Computed values

Sn2SbI [P-6m2, No. 187] | DFT-PBEsol (remark: doubtful: differences from other cells or methods may come from unequal k-meshes, smearings or other settings) | bulk modulus B: 35 GPa
TiSiO4 [F-43m] | MACE-MPA-0 (machine-learned potential) | bulk modulus B: 105 GPa
Zr2CSi [Pmmn, No. 59] | PET-MAD-S 1.6 (machine-learned potential) (remark: without LO-TO splitting) | maximum zone-center phonon frequency (no LO-TO splitting): 569 1/cm
ordered W0.5Mo0.5SSe [Pm, No. 6], +3% (001) biaxial strain | MACE-MPA-0+D3(BJ) (machine-learned potential) | volume: 20.0 Å³ per atom
K2PtH6 (potassium platinum hydride) [Fm-3m, No. 225] | vdW-DF | volume: 15.7 Å³ per atom
Cu2InAlO4 [P2/m] | DFT-PBEsol | volume: 11.7 Å³ per atom
SnGeSb2Te5 [Cm, No. 8], +2% (010) biaxial strain, out-of-plane dimension fixed | DFT (LDA) | direction-averaged in-plane stress σip (positive for tension): 1.505 GPa
Mo2IrCu [Pmm2], at 8 GPa | revTPSS | DOS at EF: 0.652 states/eV per atom | ⟨vF⟩: 4.207 10⁵ m/s
SnSi5C3Ge3 [Cm, No. 8] | DFT (LDA) (remark: doubtful: it includes the strain energy of another functional's geometry) | ΔEf: 0.25 eV per atom
Ga2AlP3 (gallium aluminum phosphide) [Cmc2_1, No. 36], +0.8% (100) biaxial strain | DFT-PBEsol (remark: doubtful: the k-points may have missed a band edge, or a crossing of bands) | calculated band gap: 1.45 eV
YAl3Ga2N6 (yttrium aluminum gallium nitride) [P3m1, No. 156], -3.6% (0001) biaxial strain, out-of-plane dimension fixed | DFT-HSE06 | calculated minimum direct band gap: 1.673 eV
ThPt2Si2 (thorium platinum silicide) [I4/mmm, No. 139] | PET-OMat-S (machine-learned potential) | lowest optical phonon frequency at Γ (imaginary shown as negative): 51.54 1/cm
MnS (manganese sulfide) [R-3m, No. 166], keeping the MnSe lattice | PBEsol+U | magnetic moment: 0.00 μ_B/atom
Al3P2Sb [P3m1, No. 156] | DFT-HSE06 | calculated minimum direct band gap: 1.485 eV
InVO4 [I41/a] | DFT-PBEsol (remark: without LO-TO splitting) | maximum zone-center phonon frequency (no LO-TO splitting): 812 1/cm; vs lab value: InVO4 (Cmcm): highest zone-centre phonon 918 cm⁻¹ (Raman)
LaY3O6 (lanthanum yttrium oxide) [R3, No. 146] | DFT-PBE | hole conductivity effective mass (directional harmonic mean): 1.765 mₑ
rock-salt CsCl [Fm-3m] | DFT-PBEsol (remark: without LO-TO splitting) | maximum zone-center phonon frequency (no LO-TO splitting): 99 1/cm; vs lab value: CsCl (Pm-3m): highest zone-centre phonon 101 cm⁻¹ (film, far-infrared transmission)
ordered HfGe0.5Si0.5O4 [I-4m2, No. 119] | RPBE | electron effective mass: 0.60 mₑ
Se [P3_121, No. 152], +1% (0001) biaxial strain | DFT-HSE06 | calculated minimum direct band gap: 1.302 eV; vs lab value: unstrained Se (P3221): smallest direct gap 1.95 eV (at an unstated temperature)
ordered W0.75Mo0.25C [Amm2, No. 38], +0.75% uniaxial deformation along [100] | PW91 | D(E) averaged from about 0.2 eV below to about 0.2 eV above EF: 0.172 states/eV per atom
A15 Mo3Ge [Pm-3n, No. 223] | SCAN | D(E) averaged from about 0.2 eV below to about 0.2 eV above EF: 0.483 states/eV per atom
Al2BiSe4 (aluminum bismuth selenide) [P4/nnc, No. 126] | DFT-r2SCAN | hole conductivity effective mass (directional harmonic mean): 1.868 mₑ
RbTaO3 (rubidium tantalum oxide) [Amm2, No. 38] | GW (G0W0@PBE) | calculated band gap: 3.65 eV
BaCaTi2O6 [P4/mmm], +4.5% biaxial strain in the (110) plane | DFT-r2SCAN (remark: doubtful) | hole conductivity effective mass (directional harmonic mean): 1.248 mₑ